First-principles data

21R-SiC (R3m), +0.8% biaxial strain in the (0001) plane by Tersoff (force field) -> V/N 10.5 Å3/atom [observed: unstrained SiC (P3m1): volume = 10.34 Å³/atom (diffraction)]
InAl2P3 (P3m1) by HSE06 hybrid DFT -> computed minimum vertical band gap 2.747 eV
AgInTe2 (R3m), -0.8% biaxial strain in the (11-20) plane by DFT (PBE) -> out-of-plane strain normal to (11-20) 0.848 %
Fe4O5 (Cmcm) by DFT (PBE) (remark: doubtful: it includes the strain energy of another functional's geometry) -> formation enthalpy -1.13 eV per atom